Simulation summary

Crystal, Space group, System, Method, Remark, Result, measured
Al1 Ge1 Mo6, No. 200, -, PBE, -, atomic volume 15.3 Å^3/atom, -
SnGe3O8, C2/m, -, PBE, -, me* 0.18 m_e, -
FeCoB, Ima2, +1.5% biaxial strain in the (001) plane, MACE-MPA-0 (machine-learned potential), -, strain energy 5.782 meV per atom; mean biaxial stress (tension positive) 6.875 GPa, -
Ba2 O6 Pb1 Zr1, No. 225, "biaxially strained by -3% in the (001) plane, cell otherwise fixed", PET-OMat-S (machine-learned potential), -, strain energy 29.57 meV per atom; mean biaxial stress (tension positive) -11.01 GPa, -
Cu2TaNbO6, R-3, -, PW91, -, directionally averaged hole effective mass (harmonic mean) 2.817 m_e, -
ordered Ta₀.₅Nb₀.₅C, No. 123, under biaxial strain of +2% in the (110) plane, PET-OMat-S (machine-learned potential), -, atomic volume 11.7 Å^3/atom, -
ordered Sn₀.₂₅Ge₀.₇₅Te, No. 12, -, GLLB-SC, -, calculated Eg (direct) 0.591 eV, -
Ag1 Li1 S1, No. 216, -, PBEsol, -, directionally averaged hole effective mass (harmonic mean) 0.255 m_e; polycrystalline shear modulus in the Voigt-Reuss-Hill approximation 22.76 GPa; Hill-averaged Young's modulus 60.78 GPa; single-crystal elastic constant C11 89.60 GPa; single-crystal elastic constant C12 47.44 GPa, -
Ba2 Cl1 P1, No. 166, +1.5% [11̄00] uniaxial strain, LDA, -, atomic volume 32.7 Å^3/atom, unstrained Ba2 Cl1 P1 (R-3m): volume = 35.15 Å³/atom (diffraction)
Cu1 Ru1, No. 65, -, PBEsol, -, atomic volume 12.8 Å^3/atom, -
ordered Ga₀.₅Al₀.₅N, No. 156, under biaxial strain of +3% in the (0001) plane, PET-MAD-S 1.6 (machine-learned potential), without LO-TO splitting, top zone-centre optical mode 699 cm-1, -
alpha-Sn, No. 227, -, PBE, -, atomic volume 37.2 Å^3/atom, volume = 34.19 Å³/atom (diffraction)
Rb2Zn3GeAs4, C222, +1% biaxial strain in the (001) plane, PET-MAD-S 1.6 (machine-learned potential), -, strain energy 0.820 meV per atom; mean biaxial stress (tension positive) 0.516 GPa, -
Mo2 Se8 Ta1 W1, No. 156, under biaxial strain of -1% in the (0001) plane, GFN1-xTB (tight binding), -, calculated energy band gap 0.00 eV, -
Ti1 Zn2, No. 194, -1.5% [112̄0] uniaxial strain, PBE, -, electronic DOS in a window of about ±0.4 eV centered on the Fermi energy 0.670 states/eV per atom; DOS spin polarization near EF -11.90 %; largest single-site spin moment (m_max) 0.892 μ_B; strain energy 1.920 meV per atom; uniaxial tensile stress (negative in compression) -2.689 GPa, -
vacancy-ordered double perovskite Rb₂SnBr₆, No. 225, P = 1 GPa, LAK, -, calculated energy band gap 1.74 eV, -
ordered TiSi₀.₅Ge₀.₅, No. 12, under biaxial strain of +2.4% in the (001) plane, r2SCAN, -, lowest Γ-point phonon frequency excluding acoustic modes (imaginary reported as negative) 82.10 cm-1, -
Ga3 P2 Sb1, No. 119, same cell size and shape as Ga₃As₂Sb, PET-OMAD-S (machine-learned potential), -, single-crystal elastic constant C44 42.06 GPa; Poisson's ratio from the Hill-averaged bulk and shear moduli 0.195; aggregate compressional wave velocity VP 4.492 km/s; transverse elastic wave velocity in the polycrystal 2.766 km/s; elastic Debye temperature θD 312.6 K, -
Al2GeSiO7, Cm, +0.5% biaxial strain in the (001) plane, rigid-ion Morse (force field), -, strain energy 0.554 meV per atom; mean biaxial stress (tension positive) 1.718 GPa, -
Mo2 Si4 Ta3 Zr3, No. 38, applied [100]–[001] shear of +1.2%, PBEsol, -, electronic DOS in a window of about ±0.4 eV centered on the Fermi energy 0.643 states/eV per atom; strain energy 1.024 meV per atom; shear stress τ 1.675 GPa, -
ordered PbZr₀.₅Ti₀.₅O₃, No. 123, P = 3 GPa, HSE06, -, calculated Eg (direct) 2.835 eV, -
Ge1 S1, -, 2D sheet, HSE06@PBE, -, E_vac − E_CBM 2.90 eV, -
Sc3BSn, Pm-3m, +2% uniaxial strain along [111], PET-OMat-S (machine-learned potential), -, strain energy 3.658 meV per atom; uniaxial tensile stress (negative in compression) 2.888 GPa, -
Lu4PdCd, F-43m, -, PBEsol, -, "volumetric mass density 10.69 g cm⁻³; ⟨dNN⟩ 2.912 Å; unit-cell parameter a 13.17 Å; ⟨dNN⟩ (Pd site, 6-fold coordination) 2.775 Å", a = 13.386 Å (Guinier powder X-ray diffraction)